{"formula": "Li₂TaNbO₆", "sg": "C2", "xc": "r2SCAN meta-GGA", "theoretical direct gap Eg,dir [eV]": 4.285}
{"formula": "zinc-blende hafnium carbide", "xc": "GW (G₀W₀@PBE)", "theoretical direct gap Eg,dir [eV]": 0.550}
{"formula": "mullite-type Bi₂Al₄O₉", "case": "shear strain of +2.25% between the [001] and [010] directions", "xc": "DFT (PBEsol)", "theoretical direct gap Eg,dir [eV]": 2.678}
{"formula": "CuAu-ordered InGaP₂", "sg": "P4̄m2", "xc": "HSE06 hybrid DFT", "theoretical direct gap Eg,dir [eV]": 1.701, "experiment": "InGaP2 (alloy, F-43m): band gap = 1.9 eV (295 K)"}
{"formula": "TiZrO₄", "sg": "R3̄m", "case": "under an applied pressure of 5 GPa", "xc": "LAK", "theoretical direct gap Eg,dir [eV]": 2.346, "experiment": "TiZrO4 (alloy, Pbcn) at ambient pressure: band gap = 3.65 eV (diffuse reflectance at room temperature)"}
{"formula": "Mg2CdZnO4", "sg": "P3m1", "case": "at 6 GPa", "xc": "r2SCAN meta-GGA", "theoretical direct gap Eg,dir [eV]": 1.526}
{"formula": "Mg2GeSiO6", "sg": "R3", "xc": "DFT (PBEsol)", "theoretical direct gap Eg,dir [eV]": 4.799}
{"formula": "HfSSe", "sg": "Pm", "xc": "GLLB-SC", "theoretical direct gap Eg,dir [eV]": 1.071}
{"formula": "ZrSe2", "sg": "Pa-3", "xc": "HSE06 hybrid DFT", "theoretical direct gap Eg,dir [eV]": 0.518, "experiment": "ZrSe2 (P-3m1): smallest direct gap = 1.61 eV"}
{"formula": "Al₃B₃N₅P", "sg": "P3m1", "xc": "DFT-LDA", "theoretical direct gap Eg,dir [eV]": 0.286}
{"formula": "CsMgF₃ (cesium magnesium fluoride)", "sg": "Pm3̄m", "xc": "GW (G₀W₀@PBE)", "theoretical direct gap Eg,dir [eV]": 10.54}
{"formula": "cubic NaTaO3", "sg": "Pm-3m", "case": "+3% uniaxial strain along [001]", "xc": "GW (G₀W₀@PBE)", "theoretical direct gap Eg,dir [eV]": 4.112, "experiment": "unstrained NaTaO3 (orthorhombic, Pnma): band gap = 4.1 eV (direct)"}
{"formula": "HgS (mercury sulfide)", "sg": "P6₃mc", "xc": "HSE06 hybrid DFT", "theoretical direct gap Eg,dir [eV]": 0.435, "experiment": "HgS (P3221): band gap = 2.0 eV"}
{"formula": "Rb2PtC2", "sg": "P-3m1", "case": "on the lattice of K2PtC2", "xc": "HSEsol", "theoretical direct gap Eg,dir [eV]": 1.866}
{"formula": "Ti₂SiO₆", "sg": "C2", "case": "-1% axial strain in the [001] direction", "xc": "AM05", "theoretical direct gap Eg,dir [eV]": 3.573}
{"formula": "cubic perovskite BiGaO₃", "xc": "TASK", "theoretical direct gap Eg,dir [eV]": 3.046}